formula	space group	case	method	remark	result	experimental value
zinc-blende ZnS	F-43m, cubic	-	DFT (LDA)	-	mh* (harmonic average over directions) 0.360 mₑ; highest Γ-point phonon frequency of the simulation cell 337.3 cm-1	hole mass = 0.59 m_e (zincblende, 300 K)
Cd₄TeS₃	P-43m, cubic	+2.4% [111] uniaxial strain	DFT (LDA)	-	mh* (harmonic average over directions) 0.165 mₑ; strain energy per atom 3.083 meV/atom; longitudinal stress in uniaxial tension (+) or compression (−) 1.588 GPa	-
SnZnSi2O6	C2/c	-	DFT-r2SCAN	doubtful	mh* (harmonic average over directions) 3.102 mₑ	-
trigonal Se	P3121	-	DFT-PBE	-	mh* (harmonic average over directions) 0.467 mₑ; VRH shear modulus G 6.40 GPa; VRH Young's modulus 15.66 GPa; elastic constant C11 7.60 GPa; elastic constant C12 2.52 GPa	hole mass = 1.4 m_e (trigonal, density-of-states), shear modulus = 6.6 GPa (trigonal gray, polycrystal), Young's modulus = 23.4 GPa (hexagonal, isotropic average of single-crystal elastic constants, ultrasonics), C11 = 19.8 GPa (single crystal), C12 = 7.1 GPa (hexagonal, single crystal, 300 K)